Computed values

[r²SCAN] monoclinic Gd2O3: shear modulus = 62 GPa, Young's modulus = 162 GPa; vs measured: shear modulus = 58 GPa (monoclinic, polycrystal, 293 K, zero porosity, read from graph), Young's modulus = 150.3 GPa (polycrystal, room-temperature moduli extrapolated linearly to zero porosity)
[r²SCAN] In5As3S3 in Pmm2, no. 25: bulk modulus = 35 GPa